Computed values

* quartz (SiO2) (P3_221), temperature: 600: DFT (r2SCAN) lattice contribution to the c-axis thermal conductivity at 600 K from Boltzmann transport theory at the r2SCAN level 3.95 W/m·K
* Mg3N2 (C2/m): DFT (r2SCAN) bulk modulus K 107 GPa
* NiMgSc2 (F-43m): DFT (r2SCAN) V/N 18 Å3/atom
* Rh3CrCo2S8 (R-3m), double counting: following, bands: r2scan, kelvin: 600, wavelength: 633: r²SCAN+DMFT at 600 K with no U on the anions, paramagnetic, at long wavelengths long-wavelength refractive index from DMFT 4.13
* Ca3Zr2Ta2O12 (P-1): DFT (r2SCAN) static dielectric constant ε0 58
* Ni2TaHf3 (Fd-3m): DFT (r2SCAN) magnetic moment per atom 0.0 Bohr magnetons per atom
* CsAlC2N4 (P4_122): DFT (r2SCAN) magnetic moment per atom 0.0 Bohr magnetons per atom
* BaZnO4 (F222): hybrid DFT (HSE06) calculated bandgap energy 4.0 eV
* hexagonal HgO (P3_121): r²SCAN+D4 V/N 16 Å3/atom [measured: HgO (Imm2): volume 16.13 Å³/atom (diffraction)]
* ordered Mg0.5Cd0.5S (I-42d), bands: hse06, direction: fastest, kelvin: 300, field: 100, length: 50, alpha: 0.28: ensemble Monte Carlo (on r²SCAN's valleys corrected by HSE06, with an input set by hand) (remark: with an input chosen by hand) average electron velocity over the first 50 nm at 100 kV/cm 1.63 10⁷ cm/s, μe along the field (Monte Carlo) 290 cm²/Vs
* Pd5TlAs (P4/mmm): r²SCAN+rVV10 shear modulus 49 GPa, Young's modulus of elasticity 132 GPa
* ScHfAu2 (Fm-3m), gap: HSE06, wavelength: 248, period: 100, width: 30, height: 150: Meep, on r²SCAN wire-grid polarisation extinction ratio for 248 nm light 38.5 dB, WGP transmittance at 248 nm 43 %